DFT results

Q: What does SCAN give for β-Mn2V2O7 (C2/m) (+2.4% uniaxial strain along [010])?
A: The calculated band gap is 0.27 eV.
In experiments on unstrained Mn2V2O7 (beta, monoclinic thortveitite-like, C2/m), the band gap is 1.75 eV (powder, UV-vis diffuse reflectance).

Task: estimate the r2SCAN meta-GGA result for Ge3Si3N8 (Imm2).
Answer: calculated band gap 2.80 eV

Q: What does rSCAN give for GaAlAs₂ (P3m1)?
A: The calculated band gap is 1.08 eV.

Task: estimate the GW (G0W0@PBE) result for wurtzite AlSb.
Answer: calculated band gap 1.55 eV
In the lab, AlSb (zincblende, F-43m) shows a band gap of 1.6 eV (0 K).

Q: What does HSE06@PBE give for GeSi₇ (P-4m2)?
A: The calculated band gap is 1.07 eV.

Task: estimate the GFN1-xTB (tight binding) result for Mo₄S₅Se₃ (Pm) (+1.6% (001) biaxial strain, out-of-plane dimension fixed).
Answer: calculated band gap 1.15 eV

Task: estimate the revPBE result for AuTlTe₂ (I-4m2) (under biaxial strain of -1.5% in the (001) plane).
Answer: calculated band gap 0.00 eV

Task: estimate the GW (G0W0@PBE) result for MgO (Fm-3m) (at p = 5 GPa).
Answer: calculated band gap 7.54 eV
When MgO (Fm-3m) at ambient pressure is measured, the band gap is 7.8 eV.

Task: estimate the LAK result for a sheet of Sb4Se3Te3 (+2.25% uniaxial strain along a shortest lattice vector).
Answer: calculated band gap 0.74 eV

Task: estimate the GW (G0W0@PBE) result for InSc₂AlN₄ (P-4m2) (ε_[100] = -2.25%, uniaxial).
Answer: calculated band gap 2.44 eV

Task: estimate the optB86b-vdW result for alpha-cristobalite SiO2 (P41212) (+3% biaxial strain in the (110) plane, other dimensions held).
Answer: calculated band gap 5.60 eV
As measured, unstrained SiO2 (quartz, P3121) has a band gap of 9.0 eV (approximate).

Task: estimate the HSE06 hybrid DFT result for chalcopyrite CuGaSe₂ (I-42d).
Answer: calculated band gap 1.15 eV
Experimentally, it has a band gap of 1.69 eV (single crystal, listed with 7.7 K photoluminescence data).

Q: What does LDA (VWN) give for Ag₃Cu₃Sn₂ (Pm) (under biaxial strain of -3% in the (001) plane)?
A: The calculated band gap is 0.00 eV.

Q: What does GW (G0W0@PBE) give for Si₂CO₆ (C2) (at p = 8 GPa)?
A: The calculated band gap is 9.80 eV.

Q: What does DFT-LDA give for tetragonal EuTiO₃ (+2.4% (001) biaxial strain, out-of-plane dimension fixed)?
A: The calculated band gap is 0.00 eV.

Task: estimate the DFT (PBEsol) result for Sn₂GeTe₃ (P-3m1) (ε_[1-100] = +2.4%, uniaxial).
Answer: calculated band gap 0.00 eV

Task: estimate the DFT (PBE) result for β-Y₂Si₂O₇ (+1.5% (100) biaxial strain, out-of-plane dimension fixed).
Answer: calculated band gap 4.93 eV

Task: estimate the r2SCAN+rVV10 result for Ge₂In₂O₅ (P-3m1).
Answer: calculated band gap 0.50 eV

Q: What does DFT (PBEsol) give for ZrWGe2Si2 (C2)?
A: The calculated band gap is 0.00 eV.

Q: What does DFT (PBEsol) give for BaAl₂HfO₆ (P4/mmm) (at p = 6 GPa)?
A: The calculated band gap is 2.02 eV.

Q: What does PBE+D3(BJ) give for PbSnAs2 (R3m) (remark: doubtful: the gap is so narrow that the bands may be crossed or inverted)?
A: The calculated band gap is 0.14 eV.

Task: estimate the HSE06@PBE result for W₂Se₃Te (P3m1) (under biaxial strain of +1% in the (0001) plane).
Answer: calculated band gap 1.12 eV

Task: estimate the GW (G0W0@PBE) result for HfSiC2 (P63mc) (+1.6% biaxial strain in the (0001) plane).
Answer: calculated band gap 1.52 eV

Task: estimate the HSE06@PBE result for InGaAlN3 (Cc) (-1.2% biaxial strain in the (100) plane).
Answer: calculated band gap 2.96 eV

Task: estimate the DFT-LDA result for w-BN (P6₃mc).
Answer: calculated band gap 4.92 eV
Experimentally, BN (h-BN, P63/mmc) has a band gap of 6.1 eV.

Q: What does r2SCAN meta-GGA give for HgCd₃S₂Se₂ (P3m1) (under biaxial strain of +1% in the (0001) plane)?
A: The calculated band gap is 0.63 eV.

Q: What does DFT (PBEsol) give for SnSiC₂ (P-4m2) (under biaxial strain of +3% in the (110) plane)?
A: The calculated band gap is 0.60 eV.

Task: estimate the DFT (PBE) result for MgZnO₂ (Pmn2₁).
Answer: calculated band gap 1.81 eV
Experimentally, Mg0.5Zn0.5O (alloy) has a band gap of 4.5 eV (film).

Q: What does GLLB-SC give for YScTa₂O₈ (P2) (under biaxial strain of +1% in the (001) plane)?
A: The calculated band gap is 6.91 eV.

Task: estimate the DFT (PBE) result for HfTi2NbN4 (P2/m).
Answer: calculated band gap 0.00 eV

Task: estimate the DFT (PBE) result for Ni₂GeSi (P2₁/m) (under biaxial strain of -2% in the (001) plane).
Answer: calculated band gap 0.00 eV

Q: What does HSE06+D3(BJ) give for Cu₂O (Pn-3m)?
A: The calculated band gap is 1.96 eV.
In the lab, it shows a band gap of 2.1 eV (298 K).